First-principles data

According to r²SCAN, BaRu₂O₆ (space group P-31m, trigonal) has a total magnetic moment per atom of 0.00 μB per atom. According to r²SCAN, Cs2KCr3H12 (space group R-3m) has a shear modulus μ of 19 GPa and a Young's modulus of 47 GPa. Experiment gives PdTe (P63/mmc) a volume of 21.17 Å³/atom (diffraction). At the r²SCAN+rVV10 level, hexagonal PdTe shows a mean atomic volume of 21.4 Å^3/atom. At the r²SCAN level, Mo11Si5 (space group I422) (no spin) shows a formation enthalpy of -0.21 eV per atom. According to vdW-DF-cx, PbO2 (space group P-3m1) has a total magnetic moment per atom of 0.00 μB per atom. At the r²SCAN level, LiSbO3 (space group Pnna) shows a formation enthalpy of -1.85 eV per atom. According to r²SCAN, RuO₃ (space group R-3c, rhombohedral) (remark: the magnetic order is undecided) has a largest atomic magnetic moment of 0.58 μ_B, a saturation magnetic polarisation J_s of 0.00 T, a magnitude of the spin polarisation P at the Fermi energy of 0.00 % and an energy of the lowest non-ferromagnetic order relative to the ferromagnetic state of -1 meV per magnetic atom. In experiments on Li2SiO3 (orthorhombic, Cmc21), the density is 2.478 g/cm³. According to r²SCAN, Li2SiO3 (space group C2/m) has a mass density of 3.33 g/cm3, a decomposition energy ΔE_d (compound minus competing phases) of 74 meV/atom and a cohesive energy per atom of 5.38 eV per atom. At the r²SCAN+rVV10 level, Ge2TeS6 (space group P21) shows a mean atomic volume of 24.4 Å^3/atom. According to r²SCAN+rVV10, TiVO₄(NO₃) (space group Pcca, orthorhombic) has a mean atomic volume of 13.5 Å^3/atom. According to r²SCAN, NiInC (space group Pm, monoclinic) has a mean atomic volume of 15.2 Å^3/atom. As measured, CaF2 (Fm-3m) has a cohesive energy of 5.36 eV per atom (heats of formation). As measured, CaF2 (fluorite, Fm-3m) has a density of 3190 kg/m³ (298 K). According to r²SCAN, CaF2 (space group I4/mmm) has a mass density of 3.67 g/cm3 and a cohesive energy per atom of 5.14 eV per atom. At the r²SCAN+rVV10 level, Ag₁₈Au₄Cd₁₆Zn₁₁S₁₀ (space group P-4m2, tetragonal) shows a total magnetic moment per atom of 0.00 μB per atom. At the r²SCAN+rVV10 level, YZn₃Ga (space group I4mm, tetragonal) (no spin) shows a mass density of 6.71 g/cm3, a cohesive energy per atom of 2.95 eV per atom and a total DOS at the Fermi energy of 0.325 per eV per atom. According to r²SCAN+U+rVV10, Ni2PdSnO5 (space group P1) has a formation enthalpy of -1.15 eV per atom. According to r²SCAN, a (10-13)-oriented surface of LaGaAl (space group P6/mmm, hexagonal) has a surface energy of 1.12 J/m2.